Crystal  Symmetry  System  Functional  Remark  Result  measured
bismuth telluride  R-3m  -  LDA  -  volume 33 Å³/atom  volume 33.95 Å³/atom (diffraction)
PdNi (11-20) surface  R-3m  8.0 Å thick layer  PBE  -  magnetic moment 0.6 μB/atom  -
GeSiO4 (001) surface  P21/c  9.4 Å thick layer  PBEsol  -  ionization potential 7.2 eV  -
FePdNi  Imm2  -  LDA  -  volume 12 Å³/atom  -
TiMoS4  P-6m2  -  SCAN  doubtful  density of states within about 0.4 eV of the Fermi level 0.173 states/eV per atom  -
HfWN2  P-6m2  neutral N self-interstitial (N_i), 36 atoms per supercell  PBE  -  density of states within about 0.4 eV of the Fermi level 0.120 states/eV per atom  -
TiPtSe3Te  -  As substituting for Te in a sheet, 1 in 6  PBE  doubtful: it includes the strain energy of another functional's geometry  substitution energy 0.6 eV  -
TaTi3Si4  Pmmm  Sn substituting for Ta, 1 in 4  LDA  doubtful: it includes the strain energy of another functional's geometry  substitution energy 1.8 eV  -
WMoS4  -  V substituting for Mo in a sheet, under +2% of biaxial strain in its plane, 16.7% V  PBE  doubtful: the k-mesh, or the interpolation on it, may be too coarse  net spin moment of the cell 0.500 μB; largest spin moment on one atom 0.217 μB  -
LaScH4  R-3m  neutral H vacancy (V_H) (4-fold site), 24 atoms per supercell  LDA  -  density of states within about 0.4 eV of the Fermi level 0.360 states/eV per atom  -
Bi4SSeTe4  C2/m  sheet, 2 layers  HSE06@PBE  -  calculated smallest direct gap 0.884 eV  -
hcp Mn  P63/mmc  (0001) surface, 4.0 Å film  PBEsol  doubtful  density of states within about 0.2 eV of the Fermi level 1.345 states/eV per atom  -
Zr2CN  P4/mmm  -  r2SCAN  -  volume 13 Å³/atom  -
MnFeNi (11-20) surface  P3m1  4.9 Å thick layer  r2SCAN  doubtful: it includes the strain energy of another functional's geometry  surface energy 3.1 J/m2  -
GeBi2I2  R-3m  -  LDA  doubtful  density of states within about 0.2 eV of the Fermi level 0.038 states/eV per atom  -
Ni8TiGeSi6  R3  -  revTPSS  doubtful: it includes the strain energy of another functional's geometry  formation energy -0.5 eV/atom  -
MoCrAl  I4mm  -  PBEsol  -  density of states within about 0.4 eV of the Fermi level 0.770 states/eV per atom  -
W2MoN3  P-6m2  neutral B interstitial, under +2% of biaxial strain in the (0001) plane, 24-atom cell  LDA  -  density of states within about 0.4 eV of the Fermi level 0.395 states/eV per atom  -
Cd6ZnS7  P1  -  GLLB-SC  -  calculated widest gap near the Fermi level 2.456 eV; calculated gap between filled and empty levels 2.456 eV  -
HfTiN  Cmmm  Pb substitutional on Ti (Pb_Ti), 1 out of 8  WC  -  density of states within about 0.4 eV of the Fermi level 0.515 states/eV per atom  -
GeSi15  Amm2  neutral Si vacancy (V_Si) (site 4 of 8), Ge-rich environment, 32 atoms per supercell  PET-OMat-S (machine-learned potential)  -  formation energy 3.6 eV  -
Li3Pb  Fm-3m  -  PBE  -  density of states within about 0.4 eV of the Fermi level 0.330 states/eV per atom  -
EuAg3Au2  Cmmm  -  r2SCAN  doubtful: it includes the strain energy of another functional's geometry  energy of mixing from EuAu5 and EuAg5 in the P6/mmm structure -24.97 meV/atom  -
Ba2SrCaTi4O12  I4/mmm  -  r2SCAN  doubtful: the cell and its end members may not have kept one structure  energy of mixing from BaSrTi2O6 and BaCaTi2O6 in the P4/mmm structure 1.060 meV/atom  -